{"compound": "Y2SiGe", "space_group": "Amm2, no. 38", "method": "GGA-PBEsol", "mean density of states in a window of roughly ±0.4 eV centred on EF [states/eV per atom]": 0.521, "highest Γ-point phonon frequency of the simulation cell [cm^-1]": 306.5, "formation energy referenced to the Cmcm phases of YSi and YGe [meV per atom]": 6.678}
{"compound": "BaScMg2In2", "space_group": "P-3m1, no. 164", "method": "GGA-PBEsol", "lowest ω_opt(Γ) (< 0 if imaginary) [cm^-1]": 66.00, "phonon contribution to the basal-plane electrical resistivity at 300 K [uOhm cm]": 40.71, "c-axis ρe-ph at 300 K [uOhm cm]": 112.3, "electron-phonon coupling parameter": 0.462, "electron mean free path at 300 K [nm]": 4.159}
{"compound": "TaNb2W2V", "space_group": "Cmmm, no. 65", "method": "GAM", "mean density of states in a window of roughly ±0.2 eV centred on EF [states/eV per atom]": 1.137}
{"compound": "VMo", "space_group": "Pm-3m, no. 221", "method": "r²SCAN", "lattice parameter a [Å]": 3.057, "crystal density [g/cc]": 8.538, "mean NN distance [Å]": 2.647}
{"compound": "LiBa4AuC2O10", "space_group": "I-42m, no. 121", "method": "HSE", "calculated minimum direct band gap [eV]": 4.049, "direction-averaged hole mass mh (harmonic mean) [m0]": 5.213, "Hill shear modulus [GPa]": 32.22, "modulus of elasticity (Hill average) [GPa]": 83.78, "elastic tensor component C11 [GPa]": 139.4, "elastic tensor component C12 [GPa]": 41.07}
{"compound": "TaV3C4", "space_group": "Pm-3m, no. 221", "method": "HSE", "volume per atom [Å^3/atom]": 9.4}
{"compound": "Pb2SnSSe2", "space_group": "P-3m1, no. 164", "method": "PET-MAD-S 1.6 (machine-learned potential)", "Hill shear modulus [GPa]": 24.94, "modulus of elasticity (Hill average) [GPa]": 64.34, "elastic tensor component C11 [GPa]": 83.10, "elastic tensor component C12 [GPa]": 29.07, "elastic tensor component C13 [GPa]": 41.11, "elastic tensor component C33 [GPa]": 70.32}
{"compound": "TiMo3Si2C6", "space_group": "P3m1, no. 156", "system": "-1.5% uniaxial strain parallel to [0001]", "method": "GGA-PBEsol", "lowest ω_opt(Γ) (< 0 if imaginary) [cm^-1]": 44.98}
{"compound": "FrCs3I4", "space_group": "Cmmm, no. 65", "method": "GGA-PBEsol", "electron band mass [m0]": 0.33}
{"compound": "FeSi-type RuSi", "system": "(111)-plane biaxial strain: -1%", "method": "PET-MAD-S 1.6 (machine-learned potential)", "strain energy per atom [meV per atom]": 2.698, "half-trace of the in-plane stress tensor (compression negative) [GPa]": -3.323}
{"compound": "F", "space_group": "R-3m, no. 166", "method": "HSE06+D3", "lowest ω_opt(Γ) (< 0 if imaginary) [cm^-1]": 25.63}
{"compound": "Ca2In3GaTe8", "space_group": "Pm, no. 6", "system": "(010)-plane biaxial strain: +2.4%", "method": "PET-OMat-S (machine-learned potential)", "lowest ω_opt(Γ) (< 0 if imaginary) [cm^-1]": 18.61}
{"compound": "K2Ag2ThS4", "space_group": "C2/m, no. 12", "method": "HSE", "calculated electronic band gap [eV]": 2.45}
{"compound": "K5AuAs2", "space_group": "R-3m, no. 166", "method": "r²SCAN", "volume per atom [Å^3/atom]": 31.8, "experimental value": "K5AuAs2 (P63/mmc): volume 34.15 Å³/atom (diffraction)"}
{"compound": "ZrPt2Se4Te2", "space_group": "P3m1, no. 156", "method": "r2SCAN+D3(BJ)", "lattice parameter a [Å]": 3.819, "lattice constant c [Å]": 16.97, "crystal density [g/cc]": 8.152, "mean NN distance [Å]": 2.622}
{"compound": "L12 ZrPt3", "space_group": "Pm-3m, no. 221", "system": "(001)-plane biaxial strain: -1.5%", "method": "GGA-PBEsol", "mean density of states in a window of roughly ±0.2 eV centred on EF [states/eV per atom]": 0.136, "strain energy per atom [meV per atom]": 8.999, "half-trace of the in-plane stress tensor (compression negative) [GPa]": -6.244}
{"compound": "Ag3Al", "space_group": "I4/mmm, no. 139", "method": "MS-PBEl", "mean density of states in a window of roughly ±0.2 eV centred on EF [states/eV per atom]": 0.309, "Fermi-surface average of vF [10⁵ m/s]": 11.33}
{"compound": "InGa2Al3As4Sb2", "space_group": "Cm, no. 8", "system": "+3% uniaxial strain parallel to [100]", "method": "r²SCAN", "calculated minimum direct band gap [eV]": 0.413}
{"compound": "CdZn4Se5", "space_group": "R3m, no. 160", "system": "(0001)-plane biaxial strain: -1.5%", "method": "revM11", "remark": "doubtful: the k-mesh, or the interpolation on it, may be too coarse", "calculated electronic band gap [eV]": 7.70, "experimental value": "Cd0.2Zn0.8Se (alloy, zincblende, F-43m): band gap 2.37 eV (film, 300 K, spectroscopic ellipsometry)"}
{"compound": "LaScGe2", "space_group": "Amm2, no. 38", "method": "r²SCAN", "room-temperature resistivity [uOhm cm]": 88.2}
{"compound": "SrCu2SiSe4", "space_group": "I-42m, no. 121", "method": "GGA-PBEsol", "calculated electronic band gap [eV]": 0.48}
{"compound": "CsLiPdO2", "space_group": "C2/m, no. 12", "method": "GGA-PBEsol", "volume per atom [Å^3/atom]": 18.1}
{"compound": "SnSeTe", "space_group": "P-3m1", "system": "+3% biaxial strain in the (0001) plane", "method": "rVV10", "remark": "without LO-TO splitting", "top zone-centre optical mode [cm^-1]": 138}
{"compound": "LiTiPdTl", "space_group": "F-43m, no. 216", "method": "DFT-LDA", "electron band mass [m0]": 1.80}
{"compound": "SnSi2", "space_group": "P2/m", "method": "PET-MAD-S 1.6 (machine-learned potential)", "average κL at 300 K [W/m-K]": 22.55, "lattice thermal conductivity (κxx + κyy + κzz)/3 at 300 K with one isotope per element [W/m-K]": 24.41}
{"compound": "In2AlP2As", "space_group": "P-3m1, no. 164", "method": "r²SCAN", "volume per atom [Å^3/atom]": 19.9}
{"compound": "L12 TaRh3", "space_group": "Pm-3m", "system": "+2.4% uniaxial strain along [001], other dimensions held", "method": "r²SCAN", "remark": "without LO-TO splitting", "top zone-centre optical mode [cm^-1]": 218}
{"compound": "Mg2SnGeN4", "space_group": "Pmn2_1, no. 31", "method": "GGA-PBEsol", "bulk modulus K [GPa]": 142}
{"compound": "Cd2HgS2Te", "space_group": "Imm2, no. 44", "system": "(010)-plane biaxial strain: -1.5%", "method": "B1WC", "calculated minimum direct band gap [eV]": 0.828}
{"compound": "SrCo2Ge2", "space_group": "I4/mmm, no. 139", "method": "LAK", "mean density of states in a window of roughly ±0.2 eV centred on EF [states/eV per atom]": 0.331}
{"compound": "TaRuPtCu", "space_group": "Pmmm, no. 47", "method": "AM05", "volume per atom [Å^3/atom]": 14.1}
{"compound": "Sr4Sb2O", "space_group": "I4mm", "system": "-1.2% biaxial strain in the (001) plane", "method": "HSE", "calculated electronic band gap [eV]": 1.57}